SiC7 (#215) by DFT-PBE (remark: without LO-TO splitting) -> highest zone-center phonon 1212 cm-1
ordered PbS0.5Se0.5 (#115) by AM05 (remark: without LO-TO splitting) -> highest zone-center phonon 202 cm-1
trigonal tellurium (#152) by PBE+D3(BJ)+SOC (remark: without LO-TO splitting) -> highest zone-center phonon 125 cm-1 [lab value: highest zone-centre phonon = 140 cm⁻¹ (trigonal, 300 K, Raman scattering)]
cubic Laves phase LaAl2 (Fd-3m) by PET-OMat-S (machine-learned potential) (remark: without LO-TO splitting) -> highest zone-center phonon 316 cm-1
ordered Sn0.5Si0.5O2 (#65), +1.2% (010) biaxial strain by RPBE (remark: without LO-TO splitting) -> highest zone-center phonon 763 cm-1
WMoSe4 (P-6m2) by optB88-vdW (remark: without LO-TO splitting) -> highest zone-center phonon 334 cm-1
Al2MoO6 (P-31m) by PET-OMat-S (machine-learned potential) (remark: without LO-TO splitting) -> highest zone-center phonon 793 cm-1
Al3PAsSb (#156), at 2 GPa by DFT-PBE (remark: without LO-TO splitting) -> highest zone-center phonon 420 cm-1
B2 RuAl (Pm-3m), -2.4% biaxial strain in the (001) plane by DFT-PBE (remark: without LO-TO splitting) -> highest zone-center phonon 328 cm-1
Sr2H2ClBr (#99) by PET-OMAD-S (machine-learned potential) (remark: without LO-TO splitting) -> highest zone-center phonon 945 cm-1
C (Fmmm), +2% uniaxial strain along [100], other dimensions held by GFN1-xTB (tight binding) (remark: without LO-TO splitting) -> highest zone-center phonon 1450 cm-1 [lab value: C (Fmmm): highest zone-centre phonon = 1584 cm⁻¹ (nanostructure, Raman)]
cubic BaZrO3 (Pm-3m), at 6 GPa by DFT-PBE (remark: without LO-TO splitting) -> highest zone-center phonon 516 cm-1 [lab value: BaZrO3 (cubic perovskite, Pm-3m) at ambient pressure: highest zone-centre phonon = 520 cm⁻¹ (ceramic, IR spectroscopy)]
dhcp aluminium by DFT (LDA) (remark: without LO-TO splitting) -> highest zone-center phonon 321 cm-1
ordered ZnTe0.75S0.25 (#215), -1.6% (001) biaxial strain by DFT-PBEsol (remark: without LO-TO splitting) -> highest zone-center phonon 268 cm-1
ReO3-type tungstic oxide, -1.5% strain along the [110] axis, no transverse cell relaxation by DFT-PBEsol (remark: without LO-TO splitting) -> highest zone-center phonon 603 cm-1
ScIn2BN4 (#156) by DFT (r2SCAN) (remark: without LO-TO splitting) -> highest zone-center phonon 1249 cm-1
Sc2InN3 (#164), +2% (10-10) biaxial strain by DFT-PBEsol (remark: without LO-TO splitting) -> highest zone-center phonon 611 cm-1
In3GaSe3S (#156), +0.8% (0001) biaxial strain by PET-OMAD-S+D3(BJ) (machine-learned potential) (remark: without LO-TO splitting) -> highest zone-center phonon 280 cm-1
cupric sulfide (CuS) (#131), at 20 GPa by DFT (LDA) (remark: without LO-TO splitting) -> highest zone-center phonon 447 cm-1 [lab value: CuS (P63/mmc): highest zone-centre phonon = 475 cm⁻¹ (film, Raman spectroscopy)]
B2NAs (#115) by DFT (r2SCAN) (remark: without LO-TO splitting) -> highest zone-center phonon 861 cm-1
Cu2H2OS (#6), +1.6% biaxial (001) strain at constant perpendicular cell length by MACE-MPA-0 (machine-learned potential) (remark: without LO-TO splitting) -> highest zone-center phonon 3494 cm-1
Ca2BVO6 (R3) by PET-OMat-S (machine-learned potential) (remark: without LO-TO splitting) -> highest zone-center phonon 1081 cm-1
Pb2TiMoO6 (#87) by DFT-PBEsol (remark: without LO-TO splitting) -> highest zone-center phonon 735 cm-1
SnSSe, nanosheet by DFT-PBE (remark: without LO-TO splitting) -> highest zone-center phonon 315 cm-1
K2NiF4-type calcium orthosilicate (#139) by DFT-PBE (remark: without LO-TO splitting) -> highest zone-center phonon 694 cm-1
chromic arsenate (CrAsO4) (#82), in the AlAsO4 lattice by CHGNet 0.3.0 (machine-learned potential) (remark: without LO-TO splitting) -> highest zone-center phonon 638 cm-1
Ag2PbSnS4 (#12) by PET-OMat-S (machine-learned potential) (remark: without LO-TO splitting) -> highest zone-center phonon 243 cm-1
CdZnSSe (#25), +2.25% biaxial (100) strain at constant perpendicular cell length by MACE-MPA-0 (machine-learned potential) (remark: without LO-TO splitting) -> highest zone-center phonon 235 cm-1
Sc3AlIn2N6 (#157) by DFT-PBEsol (remark: without LO-TO splitting) -> highest zone-center phonon 642 cm-1
MoPtSe4 (#187) by rVV10 (remark: without LO-TO splitting) -> highest zone-center phonon 309 cm-1
orthorhombic silicon(IV) selenide (#72), -0.75% (001) biaxial strain by r²SCAN+D3(BJ) (remark: without LO-TO splitting) -> highest zone-center phonon 508 cm-1 [lab value: unstrained SiSe2 (bulk chain structure of edge-sharing tetrahedra, Ibam): highest zone-centre phonon = 515 cm⁻¹ (Raman)]
tetragonal PbTiO3 (P4mm) by DFT-PBE (remark: doubtful: it relaxed to a cell whose proportions differ from the given one's by over 8%; without LO-TO splitting) -> highest zone-center phonon 748 cm-1 [lab value: highest zone-centre phonon = 626.8 cm⁻¹ (tetragonal perovskite, ceramic, 300 K, unpolarised Raman)]